{"compound": "Sn₂HgMgAs₂P₂", "space_group": "C2", "method": "MGGAC", "harmonic mean of the directional hole effective masses [m_e]": 0.250}
{"compound": "Li₂Pt₃", "space_group": "P3̄m1", "method": "MS0", "formation energy per atom [eV per atom]": -0.51}
{"compound": "AlMoNb₄", "space_group": "P4/mmm", "method": "GGA-PBEsol", "bulk resistivity at room temperature [μΩ·cm]": 20.4}
{"compound": "MoTiSi₄", "space_group": "P4/mmm", "method": "DFT-LDA", "formation energy per atom [eV per atom]": -0.55}
{"compound": "AlTa", "space_group": "P6₃/mmc", "method": "MS2", "atomic volume [Å^3/atom]": 16.8}
{"compound": "AlRuMg₂", "space_group": "P6₃/mmc", "method": "GGA-PBEsol", "frequency of the lowest Γ-point optical mode (negative values denote imaginary frequencies) [cm⁻¹]": 93.66}
{"compound": "Ga4BAs5", "space_group": "R3m", "method": "MACE-MPA-0 (machine-learned potential)", "C44 [GPa]": 31.69, "Hill-averaged Poisson ratio": 0.285, "Vickers hardness (empirical model) [GPa]": 5.389, "polycrystalline longitudinal sound velocity [km s⁻¹]": 4.840, "polycrystalline transverse sound velocity [km s⁻¹]": 2.655, "Θ_D (elastic) [K]": 315.5}
{"compound": "B₅P₂As₂Sb", "space_group": "R3m", "method": "GFN1-xTB (tight binding)", "electron effective mass [m_e]": 0.41}
{"compound": "FeSi-type AlPt", "system": "+1.2% [111] uniaxial strain", "method": "MACE-MPA-0 (machine-learned potential)", "strain energy [meV/atom]": 1.168, "uniaxial stress (+ tensile, − compressive) [GPa]": 2.095}
{"compound": "Co2AlSi2", "space_group": "P-3m1", "method": "GGA-PBEsol", "frequency of the lowest Γ-point optical mode (negative values denote imaginary frequencies) [cm⁻¹]": 215.0}
{"compound": "ZnZrHf", "space_group": "P6₃/mmc", "method": "GGA-PBEsol", "atomic volume [Å^3/atom]": 19.0}
{"compound": "BaCo2Ge2", "space_group": "I4/mmm", "system": "on the lattice of CaCo2Ge2", "method": "HSE", "remark": "without LO-TO splitting", "highest-frequency Γ mode without LO–TO splitting [cm⁻¹]": 345}
{"compound": "ZrTe₂Cl₂", "space_group": "C2/m", "method": "rev-vdW-DF2", "atomic volume [Å^3/atom]": 28.2}
{"compound": "NiMo", "space_group": "P2₁/m", "method": "r²SCAN", "remark": "doubtful", "mean Fermi speed [10⁵ m/s]": 3.363}
{"compound": "Cu₂Cs₂Cl₂IBr", "space_group": "Amm2", "system": "+1.5% [001] uniaxial strain", "method": "PET-MAD-S 1.6 (machine-learned potential)", "atomic volume [Å^3/atom]": 32.0}
{"compound": "AlInNi₂Pt₂Ti₂", "space_group": "P4̄m2", "system": "at 9 gigapascals", "method": "HSE", "electronic density of states near the Fermi level (within about 0.2 eV) [states/eV per atom]": 0.492}
{"compound": "AgIn3As2Se2", "space_group": "P-4m2", "method": "r²SCAN", "remark": "without LO-TO splitting", "highest-frequency Γ mode without LO–TO splitting [cm⁻¹]": 224}
{"compound": "Al3NPAs", "space_group": "Imm2", "system": "at 5 GPa", "method": "SCAN", "computed direct band gap [eV]": 0.891}
{"compound": "tellurium (Te)", "space_group": "P3₁21", "method": "PET-OMat-S (machine-learned potential)", "remark": "without LO-TO splitting", "highest-frequency Γ mode without LO–TO splitting [cm⁻¹]": 133, "experimental value": "highest zone-centre phonon = 140 cm⁻¹ (trigonal, 300 K, Raman scattering)"}
{"compound": "Bi₂Cs₂O₅", "space_group": "P1", "method": "DFT-LDA", "remark": "doubtful: it includes the strain energy of another functional's geometry", "formation energy per atom [eV per atom]": -1.50}
{"compound": "magnesium carbodiimide (MgCN₂)", "space_group": "R3̄m", "system": "(112̄0)-plane biaxial strain: +1%, cell clamped out of plane", "method": "HSE12s", "computed direct band gap [eV]": 5.919}
{"compound": "CdMgTe₂", "space_group": "P4/mmm", "method": "HSEsol", "electronic density of states near the Fermi level (within about 0.2 eV) [states/eV per atom]": 0.243, "mean Fermi speed [10⁵ m/s]": 3.748}
{"compound": "Bi₄Mg₄Rb₃K", "space_group": "I4mm", "method": "r²SCAN", "ω_max(Γ) of the simulation cell [cm⁻¹]": 248.4, "ΔE_mix vs. P4/nmm RbMgBi and P4/nmm KMgBi [meV/atom]": 1.438}
{"compound": "CuPdLaCa", "space_group": "F4̄3m", "method": "GGA-PBEsol", "bulk modulus B_0 [GPa]": 64}